{"formula": "ZrFe5", "sg": "F-43m", "xc": "MACE-MPA-0 (machine-learned potential)", "VRH shear modulus G [GPa]": 67.31, "Hill-averaged Young's modulus [GPa]": 177.4, "single-crystal elastic constant C11 [GPa]": 238.5, "single-crystal elastic constant C12 [GPa]": 124.5, "single-crystal elastic constant C44 [GPa]": 75.22, "maximum phonon frequency at Γ (simulation cell) [cm-1]": 296.8}
{"formula": "CdPbTe2", "sg": "R-3m", "xc": "DFT (LDA)", "VRH shear modulus G [GPa]": 21.68, "Hill-averaged Young's modulus [GPa]": 57.48, "single-crystal elastic constant C11 [GPa]": 82.30, "single-crystal elastic constant C12 [GPa]": 38.83, "single-crystal elastic constant C13 [GPa]": 44.46, "single-crystal elastic constant C33 [GPa]": 74.76}
{"formula": "Pt6Zn2N", "sg": "Fm-3m", "xc": "PET-OMat-S (machine-learned potential)", "VRH shear modulus G [GPa]": 37.31, "Hill-averaged Young's modulus [GPa]": 105.4, "single-crystal elastic constant C11 [GPa]": 258.6, "single-crystal elastic constant C12 [GPa]": 173.9, "single-crystal elastic constant C44 [GPa]": 34.27, "Poisson's ratio (Voigt–Reuss–Hill average)": 0.413}
{"formula": "NiPd2Cu3P6", "sg": "R-3", "xc": "PET-OMat-S (machine-learned potential)", "VRH shear modulus G [GPa]": 26.41, "Hill-averaged Young's modulus [GPa]": 73.86, "maximum phonon frequency at Γ (simulation cell) [cm-1]": 320.4, "formation energy referenced to the P-3m1 phases of NiCuP2 and PdCuP2 [meV atom⁻¹]": 16.76, "Poisson's ratio (Voigt–Reuss–Hill average)": 0.399, "polycrystalline longitudinal sound velocity [km s⁻¹]": 5.055}
{"formula": "BaSbAs", "sg": "Amm2", "xc": "hybrid DFT (HSE06)", "VRH shear modulus G [GPa]": 21.46, "Hill-averaged Young's modulus [GPa]": 53.46, "Poisson's ratio (Voigt–Reuss–Hill average)": 0.246, "polycrystalline longitudinal sound velocity [km s⁻¹]": 3.350, "polycrystalline shear wave velocity [km s⁻¹]": 1.945, "Debye temperature from elastic constants [K]": 201.2}
{"formula": "face-centered cubic Pb", "xc": "PET-OMAD-S (machine-learned potential)", "VRH shear modulus G [GPa]": 8.08, "Hill-averaged Young's modulus [GPa]": 22.66, "single-crystal elastic constant C11 [GPa]": 44.44, "single-crystal elastic constant C12 [GPa]": 36.13, "single-crystal elastic constant C44 [GPa]": 12.57, "Poisson's ratio (Voigt–Reuss–Hill average)": 0.403, "experimental value": "shear modulus 5.4 GPa (approximate), Young's modulus 16 GPa, C11 48.3 GPa (single crystal, 293 K, flexural and torsional vibration), C12 39.2 GPa (fcc, 298 K), C44 14.4 GPa (single crystal, 293 K, adiabatic, vibrating rod resonance), Poisson's ratio 0.44 (polycrystal, 295 K)"}
{"formula": "RuAg3", "sg": "P-6m2", "xc": "SevenNet-0 (machine-learned potential)", "VRH shear modulus G [GPa]": 16.19, "Hill-averaged Young's modulus [GPa]": 46.15, "single-crystal elastic constant C11 [GPa]": 158.0, "single-crystal elastic constant C12 [GPa]": 106.9, "single-crystal elastic constant C13 [GPa]": 75.43, "single-crystal elastic constant C33 [GPa]": 121.1}
{"formula": "LaSb2O4Cl", "sg": "P4/mmm", "xc": "PET-OMat-S+D3(BJ) (machine-learned potential)", "VRH shear modulus G [GPa]": 30.47, "Hill-averaged Young's modulus [GPa]": 80.11, "single-crystal elastic constant C11 [GPa]": 168.1, "single-crystal elastic constant C12 [GPa]": 78.58, "single-crystal elastic constant C13 [GPa]": 28.91, "single-crystal elastic constant C33 [GPa]": 90.57}
{"formula": "AlFeB2O6", "sg": "R-3", "xc": "PET-OMat-S (machine-learned potential)", "remark": "not the ground state", "VRH shear modulus G [GPa]": 114.3, "Hill-averaged Young's modulus [GPa]": 286.3, "single-crystal elastic constant C11 [GPa]": 436.5, "single-crystal elastic constant C12 [GPa]": 136.9, "single-crystal elastic constant C13 [GPa]": 86.26, "single-crystal elastic constant C33 [GPa]": 289.7}
{"formula": "CuPd5As", "sg": "P4/mmm", "xc": "SevenNet-0 (machine-learned potential)", "VRH shear modulus G [GPa]": 40.33, "Hill-averaged Young's modulus [GPa]": 111.0, "single-crystal elastic constant C11 [GPa]": 198.2, "single-crystal elastic constant C12 [GPa]": 118.7, "single-crystal elastic constant C13 [GPa]": 134.8, "single-crystal elastic constant C33 [GPa]": 170.0}
{"formula": "Hf2Co4AgAu", "sg": "I4/mmm", "xc": "PET-OMat-S (machine-learned potential)", "VRH shear modulus G [GPa]": 86.93, "Hill-averaged Young's modulus [GPa]": 222.0, "maximum phonon frequency at Γ (simulation cell) [cm-1]": 234.8, "formation energy referenced to the P4/mmm phases of HfCo2Au and HfCo2Ag [meV atom⁻¹]": -3.029, "Poisson's ratio (Voigt–Reuss–Hill average)": 0.277, "polycrystalline longitudinal sound velocity [km s⁻¹]": 4.662}
{"formula": "BaAu2Zn2", "sg": "I4/mmm", "xc": "PET-OMAD-S (machine-learned potential)", "VRH shear modulus G [GPa]": 13.05, "Hill-averaged Young's modulus [GPa]": 36.72, "single-crystal elastic constant C11 [GPa]": 91.84, "single-crystal elastic constant C12 [GPa]": 38.24, "single-crystal elastic constant C13 [GPa]": 63.78, "single-crystal elastic constant C33 [GPa]": 78.51}
{"formula": "GaAl2B2N5", "sg": "Imm2", "xc": "PET-OMat-S (machine-learned potential)", "VRH shear modulus G [GPa]": 151.5, "Hill-averaged Young's modulus [GPa]": 373.9, "Poisson's ratio (Voigt–Reuss–Hill average)": 0.234, "estimated Vickers hardness (empirical correlation) [GPa]": 22.88, "polycrystalline longitudinal sound velocity [km s⁻¹]": 10.36, "polycrystalline shear wave velocity [km s⁻¹]": 6.106}
{"formula": "Pb3MgSnS5", "sg": "R3m", "xc": "PET-OMat-S (machine-learned potential)", "VRH shear modulus G [GPa]": 27.05, "Hill-averaged Young's modulus [GPa]": 69.70, "single-crystal elastic constant C11 [GPa]": 80.95, "single-crystal elastic constant C12 [GPa]": 35.03, "single-crystal elastic constant C13 [GPa]": 43.43, "single-crystal elastic constant C33 [GPa]": 91.43}
{"formula": "Al3PAs2", "sg": "I-4m2", "xc": "PET-OMat-S (machine-learned potential)", "VRH shear modulus G [GPa]": 41.61, "Hill-averaged Young's modulus [GPa]": 104.7, "single-crystal elastic constant C11 [GPa]": 136.2, "single-crystal elastic constant C12 [GPa]": 27.59, "single-crystal elastic constant C13 [GPa]": 52.67, "single-crystal elastic constant C33 [GPa]": 109.6}
{"formula": "ordered Pd5Zn0.5Cd0.5", "sg": "C2/m", "xc": "MACE-MPA-0 (machine-learned potential)", "VRH shear modulus G [GPa]": 43.82, "Hill-averaged Young's modulus [GPa]": 119.2, "Poisson's ratio (Voigt–Reuss–Hill average)": 0.361, "polycrystalline longitudinal sound velocity [km s⁻¹]": 4.283, "polycrystalline shear wave velocity [km s⁻¹]": 2.000, "Debye temperature from elastic constants [K]": 267.8}
{"formula": "InAl5P6", "sg": "C222", "xc": "GFN1-xTB (tight binding)", "VRH shear modulus G [GPa]": 33.39, "Hill-averaged Young's modulus [GPa]": 86.38, "Poisson's ratio (Voigt–Reuss–Hill average)": 0.293, "estimated Vickers hardness (empirical correlation) [GPa]": 5.042, "polycrystalline longitudinal sound velocity [km s⁻¹]": 6.501, "polycrystalline shear wave velocity [km s⁻¹]": 3.515}
{"formula": "ordered La3As0.5P1.5", "sg": "Cm", "xc": "MACE-MPA-0 (machine-learned potential)", "VRH shear modulus G [GPa]": 15.26, "Hill-averaged Young's modulus [GPa]": 40.38, "maximum phonon frequency at Γ (simulation cell) [cm-1]": 252.9, "formation energy referenced to the P-3m1 phases of La3P2 and La3As2 [meV atom⁻¹]": 1.250, "Poisson's ratio (Voigt–Reuss–Hill average)": 0.324, "polycrystalline longitudinal sound velocity [km s⁻¹]": 3.383}
{"formula": "V5RhAl2", "sg": "P-4m2", "xc": "MACE-MPA-0 (machine-learned potential)", "VRH shear modulus G [GPa]": 61.39, "Hill-averaged Young's modulus [GPa]": 161.1, "single-crystal elastic constant C11 [GPa]": 245.7, "single-crystal elastic constant C12 [GPa]": 87.28, "single-crystal elastic constant C13 [GPa]": 87.57, "single-crystal elastic constant C33 [GPa]": 273.1}
{"formula": "InAl5As3Bi3", "sg": "P3m1", "xc": "DFT (PBEsol)", "VRH shear modulus G [GPa]": 25.96, "Hill-averaged Young's modulus [GPa]": 66.78, "single-crystal elastic constant C11 [GPa]": 90.05, "single-crystal elastic constant C12 [GPa]": 36.30, "single-crystal elastic constant C13 [GPa]": 28.48, "single-crystal elastic constant C33 [GPa]": 101.7}
{"formula": "LiHgSBr", "sg": "P3m1", "xc": "DFT (LDA)", "VRH shear modulus G [GPa]": 7.87, "Hill-averaged Young's modulus [GPa]": 22.19, "single-crystal elastic constant C11 [GPa]": 67.68, "single-crystal elastic constant C12 [GPa]": 47.15, "single-crystal elastic constant C13 [GPa]": 28.47}
{"formula": "Li2SnGeBr6", "sg": "R3", "xc": "DFT (r2SCAN)", "VRH shear modulus G [GPa]": 5.33, "Hill-averaged Young's modulus [GPa]": 13.72, "single-crystal elastic constant C11 [GPa]": 20.89, "single-crystal elastic constant C12 [GPa]": 9.70, "single-crystal elastic constant C13 [GPa]": 4.74, "single-crystal elastic constant C33 [GPa]": 17.53}
{"formula": "CsMgRhCl6", "sg": "P312", "xc": "BEEF-vdW", "VRH shear modulus G [GPa]": 7.95, "Hill-averaged Young's modulus [GPa]": 20.83, "single-crystal elastic constant C11 [GPa]": 38.65, "single-crystal elastic constant C12 [GPa]": 14.73, "single-crystal elastic constant C13 [GPa]": 10.70}
{"formula": "LiPd2H", "sg": "Fd-3m", "xc": "optB88-vdW", "VRH shear modulus G [GPa]": 8.54, "Hill-averaged Young's modulus [GPa]": 24.65, "single-crystal elastic constant C11 [GPa]": 81.91, "single-crystal elastic constant C12 [GPa]": 68.32, "single-crystal elastic constant C44 [GPa]": 9.94, "Poisson's ratio (Voigt–Reuss–Hill average)": 0.444}